First-principles data

NiAg2Cu2Ir2 (P1), P1 order with 68% unlike pairs
functional: EV93
average DOS within approximately ±0.4 eV of the Fermi level: 1.098 states/eV per atom

rhombohedral TlInF6 (No. 148)
functional: DFT-LDA
C33: 83.68 GPa
C44: 31.50 GPa
Poisson's ratio (Hill): 0.374
longitudinal sound speed in the polycrystalline material: 3.711 km s⁻¹
shear sound speed (polycrystalline): 1.667 km s⁻¹
Debye characteristic temperature from elastic data: 235.5 K

orthorhombic MoV2O8 (No. 35)
functional: DFT (PBEsol)
electron band mass: 0.88 mₑ

cubic He (No. 225)
functional: HISS
electron band mass: 1.09 mₑ

hexagonal PbAu (No. 194)
functional: HISS+SOC
bulk modulus K: 71 GPa

orthorhombic ZrSe3 (No. 63), (010) in-plane biaxial strain of -1%
functional: r2SCAN+D3(BJ)
longest Zr bond length in the first coordination shell: 2.857 Å
ε⊥ (normal to the (010) plane): 0.478 %

trigonal Bi2ThLi2 (No. 164)
functional: r2SCAN meta-GGA
calculated minimum vertical band gap: 1.277 eV

rhombohedral Al8PtCoMo2 (No. 146), (10-10) in-plane biaxial strain of -4.5%
functional: PET-OMat-S (machine-learned potential)
volume: 14.3 Å^3/atom

orthorhombic NiPt2Si (No. 69), at the lattice parameters of Pt2NiGe
functional: r2SCAN meta-GGA
remark: doubtful: the average over energy may be far from the value at the Fermi level itself, and can even change the other way
average DOS within approximately ±0.4 eV of the Fermi level: 0.527 states/eV per atom

Mg5VO6 (C2/m)
functional: DFT (PBEsol)
formation energy per atom: -2.61 eV atom⁻¹

tetragonal Pt4Fe5 (No. 139), magnetic moments reversed on every other (001) plane
functional: PBEsol+SOC
total magnetic moment per atom: 0.00 μB/atom

monoclinic GaBr2I (No. 12), at a pressure of 6 GPa
functional: optB88-vdW
calculated energy band gap: 2.44 eV

trigonal PbB2F8 (No. 164)
functional: HSE06 hybrid DFT
calculated energy band gap: 7.46 eV

CuSbF6 (P3m1)
functional: r2SCAN+D3(BJ)
total magnetic moment per atom: 0.08 μB/atom

PtCu5Al4 (P3m1)
functional: HSE06 hybrid DFT
volume: 13.9 Å^3/atom

trigonal Ti2VSi2C5 (No. 156), at the lattice parameters of NbTi2Si2C5
functional: MACE-MPA-0 (machine-learned potential)
C44: 53.11 GPa
Poisson's ratio (Hill): 0.275
longitudinal sound speed in the polycrystalline material: 7.885 km s⁻¹
shear sound speed (polycrystalline): 4.394 km s⁻¹
Debye characteristic temperature from elastic data: 630.8 K

tetragonal TiZrPb2O6 (No. 123)
functional: DFT (PBEsol)
remark: doubtful
electron band mass: 0.75 mₑ

Ba2PrRuO6 (P4/mmm), +1.5% uniaxial strain along [100]
functional: HSE06 hybrid DFT
maximum local spin moment: 1.504 μB
experiment: unstrained Ba2PrRuO6 (P21/c): ordered moment 2.2 μB (for Pr, give or take 0.1, at 7 K, by neutron diffraction)

Pb2STe (R-3m)
functional: HSEsol
calculated minimum vertical band gap: 0.967 eV

monoclinic C4H10F4SiS2 (No. 14), at the lattice parameters of C4H10F4GeS2
functional: GW (G0W0@r2SCAN)
calculated minimum vertical band gap: 8.541 eV

monoclinic Mg2BaSi2O7 (No. 15), (001) in-plane biaxial strain of +3%
functional: PET-MAD-S 1.6 (machine-learned potential)
lowest zone-center optical phonon frequency (negative if imaginary): 47.38 cm-1

rhombohedral Li2SiWO6 (No. 146)
functional: r2SCAN meta-GGA
Hill-averaged shear modulus GH: 53.28 GPa
isotropic Young's modulus in the Voigt–Reuss–Hill (VRH) scheme: 137.6 GPa
C11: 303.4 GPa
C12: 132.1 GPa
C13: 22.14 GPa

tetragonal AlGaTe2 (No. 140)
functional: MACE-MPA-0 (machine-learned potential)
lowest zone-center optical phonon frequency (negative if imaginary): -42.18 cm-1

Mo2SSe2Te (P3m1), +3% biaxial strain in the (0001) plane
functional: rev-vdW-DF2
volume: 21.9 Å^3/atom

RuO2 (P42/mnm), +4.5% shear strain between [110] and [001]
functional: TASK
calculated energy band gap: 0.00 eV
experiment: unstrained RuO2 (P42/mnm): band gap 0 eV (a metal, no gap)

PdNiSn (P4/nmm)
functional: vdW-DF2
lowest zone-center optical phonon frequency (negative if imaginary): 43.35 cm-1

monoclinic Lu6O3N2 (No. 12), under biaxial strain of +1.5% in the (100) plane, other dimensions fixed
functional: r2SCAN meta-GGA
remark: doubtful
energy difference ΔE with respect to the unstrained lattice: 7.173 meV per atom

SrLaAg2Si2 (Pmma), on the lattice of SrLaZn2Si2
functional: DFT (PBEsol)
average DOS within approximately ±0.4 eV of the Fermi level: 0.496 states/eV per atom

rhombohedral Cd3Hg2SSe4 (No. 160)
functional: Stillinger-Weber (force field)
volume: 27.2 Å^3/atom

orthorhombic PtFe3Hf4 (No. 47), ferromagnetic
functional: DFT (PBEsol)
average DOS within approximately ±0.4 eV of the Fermi level: 0.699 states/eV per atom
degree of spin polarisation around EF: 28.96 %
maximum local spin moment: 0.853 μB

orthorhombic SnSiO3 (No. 63)
functional: r2SCAN meta-GGA
calculated energy band gap: 0.20 eV

LaLuMn2Al6 (Fm-3m)
functional: DFT-LDA
volume: 18.1 Å^3/atom